Calculated properties

* intermetallic SrMnBi2 (P4/nmm): GGA-PBE largest atomic spin magnetic moment 3.618 μ_B; vs expt.: SrMnBi2 (I4/mmm): ordered moment 3.75 μB (for Mn, at 10 K, by neutron diffraction, on a single crystal)
* rhombohedral NdOF (R-3m), (0001) biaxial strain, ε_∥ = -4.5%, ε_⊥ = 0: GGA-PBEsol largest atomic spin magnetic moment 2.822 μ_B, strain-induced change in total energy 64.66 meV atom⁻¹, average in-plane stress (tensile positive) -17.16 GPa
* bismuth iron oxide BiFeO3 (P4mm): LDA+U largest atomic spin magnetic moment 4.065 μ_B; vs expt.: BiFeO3 (R3c): ordered moment 3.75 μB (for Fe)
* strontium nickel platinum oxide Sr7NiPt2O12 (R32): PBE+U largest atomic spin magnetic moment 1.780 μ_B
* NaFeO2 (C2/m), +2% uniaxial strain along [001]: DFT-LDA largest atomic spin magnetic moment 3.880 μ_B; vs expt.: unstrained NaFeO2 (β, Pna21): ordered moment 4.2 μB (for Fe, 290 K)
* Li1 Mo1 O8 P2 (P21/c), -4.5% uniaxial strain parallel to [100]: GGA-PBE largest atomic spin magnetic moment 0.853 μ_B, strain-induced change in total energy 10.87 meV atom⁻¹, axial stress under uniaxial loading (tensile positive) -5.641 GPa
* half-Heusler GdNiSb: GGA-PBEsol largest atomic spin magnetic moment 6.807 μ_B
* lithium manganese fluoride Li2MnF6 (P-3m1), under biaxial strain of +2% in the (0001) plane: rSCAN largest atomic spin magnetic moment 2.809 μ_B
* sodium manganese oxide NaMnO2 (P-1), -0.5% uniaxial strain parallel to [001]: vdW-DF largest atomic spin magnetic moment 3.458 μ_B; vs expt.: unstrained NaMnO2 (P-1): ordered moment 2.92 μB (for Mn, neutron powder diffraction)
* lanthanum ruthenium aluminum oxide La2RuAlO6 (P4/mmm): GGA-PBEsol (remark: doubtful) largest atomic spin magnetic moment 0.262 μ_B
* MnZn3Fe8O16 (P-4m2): r²SCAN largest atomic spin magnetic moment 4.270 μ_B
* La2Mn3Si2 (P21/c): GGA-PBE largest atomic spin magnetic moment 2.790 μ_B
* MnWSb2 (P-3m1), at 4.5 GPa: LAK largest atomic spin magnetic moment 3.497 μ_B
* barium strontium iridium oxide Ba2SrIrO6 (Fm-3m), -2% uniaxial strain parallel to [001]: r²SCAN (remark: not the ground state) largest atomic spin magnetic moment 1.649 μ_B
* potassium iron vanadium oxide KFeV2O7 (P2/c): PBE+U largest atomic spin magnetic moment 4.280 μ_B
* ScMn2NbO6 (R3): r²SCAN largest atomic spin magnetic moment 4.490 μ_B
* Cr1 La1 O6 Te1 (P-31c), +2.25% [11-20] uniaxial strain, lateral dimensions fixed: GGA-PBEsol largest atomic spin magnetic moment 2.696 μ_B, strain-induced change in total energy 4.787 meV atom⁻¹, axial stress under uniaxial loading (tensile positive) 5.497 GPa
* Fe5 Li6 O12 Sb1 (C2): r²SCAN largest atomic spin magnetic moment 4.090 μ_B
* intermetallic IrMn (P4/mmm), -1.5% uniaxial strain parallel to [110]: GGA-PBEsol (remark: doubtful) largest atomic spin magnetic moment 1.048 μ_B
* sidorenkite (Na3MnCPO7), +1.6% uniaxial strain parallel to [010]: mBJ largest atomic spin magnetic moment 4.595 μ_B
* Eu2Zn3Ge (Pmc21): PBE+U largest atomic spin magnetic moment 6.740 μ_B
* F2 Mn3 O4 (Pnnm): r²SCAN largest atomic spin magnetic moment 3.830 μ_B
* copper zinc iodide CuZn2I6, 2D form: HSE (remark: doubtful: the k-mesh, or the interpolation on it, may be too coarse) largest atomic spin magnetic moment 0.135 μ_B
* Mg2 Mn2 Se1 Te3 (P3m1): GGA-PBE (remark: not the ground state) largest atomic spin magnetic moment 4.288 μ_B
* defect chalcopyrite MnGa2S4, ferromagnetically ordered: GGA-PBE largest atomic spin magnetic moment 4.269 μ_B
* lanthanum iron cobalt oxide La2FeCoO6 (P-1): GGA-PBEsol largest atomic spin magnetic moment 3.532 μ_B
* barium titanium vanadium sulfide Ba2TiVS6 (P-3m1), under biaxial strain of -2% in the (0001) plane: GGA-PBEsol largest atomic spin magnetic moment 0.357 μ_B
* Cr1 Cu1 O4 Sb1 (Imma): PBE+U largest atomic spin magnetic moment 2.950 μ_B
* lithium manganese cobalt oxide Li4MnCo3O8 (R-3m): HSE largest atomic spin magnetic moment 1.962 μ_B
* silver chromium manganese oxide AgCrMnO4 (Cmcm): r²SCAN largest atomic spin magnetic moment 4.430 μ_B
* Hf1 Nb1 O8 V1 Zr1 (I-4), pressurized to 3 GPa: AM05 largest atomic spin magnetic moment 1.417 μ_B
* europium cobalt silicide EuCo2Si2 (I4/mmm), (001) biaxial strain, ε_∥ = -3%, ε_⊥ = 0: LDA (VWN) largest atomic spin magnetic moment 6.507 μ_B